compound & space group & experiment & functional & volume [Å³/atom] \\
\hline
MgZn3Ge2O8 & R-3m & - & vdW-DF-C09 & 10.4 \\
MgTiPd$_2$ & #65 & - & r2SCAN-L & 15.8 \\
Fe2NiGa & I4/mmm & Fe2NiGa (Fm-3m): volume 12.07 Å³/atom (diffraction) & PET-OMat-S (machine-learned potential) & 11.9 \\
Sc$_4$SbTeS$_3$ & #8 & - & PET-OMat-S (machine-learned potential) & 23.0 \\